Simulation summary

According to r2SCAN+SOC, Au4Li3 (space group Immm, No. 71) (remark: doubtful: it includes the strain energy of another functional's geometry) has a heat of formation of -0.5 eV/atom.
According to DFT (PBEsol), Au substituting for Rh (11-fold site) in NbRh5Si (space group P4/mmm) (1 in 20) has an electronic density of states near the Fermi level (within about 0.4 eV) of 0.694 states/eV per atom.
At the HISS level, an atomically thin sheet of InGaTe2 (remark: doubtful) shows an EA of 3.7 eV.
According to hybrid DFT (HSE06), the (10-10) surface of YCuPb (space group P63mc) (3.9 Å film) (remark: doubtful: it includes the strain energy of another functional's geometry) has a surface energy σ of 1.2 J/m².
At the r2SCAN+SOC level, In3SbSe2 (space group I4/mmm, No. 139) (remark: doubtful) shows an electronic density of states near the Fermi level (within about 0.4 eV) of 0.274 states/eV per atom.
According to DFT (PBEsol), the ZrCoGe (1 0 0) surface (space group P4/nmm, No. 129) (t_film = 5.7 Å) has a surface energy σ of 2.3 J/m².
At the DFT (r2SCAN) level, the (100) surface of YRuSn3 (space group I4mm) (7.0 Å film) (remark: doubtful: the cell's symmetry or starting geometry may have kept it from a lower structure) shows an electronic density of states near the Fermi level (within about 0.2 eV) of 0.668 states/eV per atom.
At the DFT (PBEsol) level, a Sn dopant on a Mg site (site 2 of 3) in Mg7In (space group P-6m2, No. 187) (with 4.76% tin) shows an electronic density of states near the Fermi level (within about 0.4 eV) of 0.420 states/eV per atom.
According to hybrid DFT (HSE06), a neutral Zn vacancy (12-fold site) in AuAg5Zn6 (space group P-1) (24-atom cell) (remark: doubtful: the k-mesh, or the interpolation on it, may be too coarse) has an electronic density of states near the Fermi level (within about 0.4 eV) of 0.233 states/eV per atom.
At the DFT (r2SCAN) level, α-Sr2CrO4 shows a cell volume per atom of 13 Å^3/atom. In the lab, Sr2CrO4 (Pna21) shows a volume of 14.80 Å³/atom (diffraction).
According to DFT (r2SCAN), a Cl dopant on an As site in cubic BAs (1-in-27 replacement) has a theoretical widest band gap in the vicinity of the Fermi level of 0.546 eV and a theoretical HOMO-LUMO energy gap ΔEHL of 0.000 eV. In experiments on undoped BAs (F-43m), the band gap is 1.8 eV (approximate value).
At the TM level, a neutral Al vacancy in CrIrAl2 (space group Fm-3m) (32-atom cell, from the pure elements) (remark: doubtful: it includes the strain energy of another functional's geometry) shows a defect formation enthalpy ΔHf of 2.2 eV.
At the rVV10 level, an atomically thin sheet of ScGeSe3 (space group Cmc21, No. 36) (2-layer) shows a cleavage energy of 0.4 J/m².
At the hybrid DFT (HSE06) level, a neutral Pt vacancy in Zr6PtIn (space group Pm-3) (32-atom cell) shows an electronic density of states near the Fermi level (within about 0.4 eV) of 0.826 states/eV per atom.
At the SevenNet-0 (machine-learned potential) level, Co2Pd2Ni3 (space group Imm2) shows a heat of formation of 0.1 eV/atom.
At the PET-OMat-S (machine-learned potential) level, Co2Ni4Cu3Pt (space group C2) shows a bulk modulus B of 185 GPa.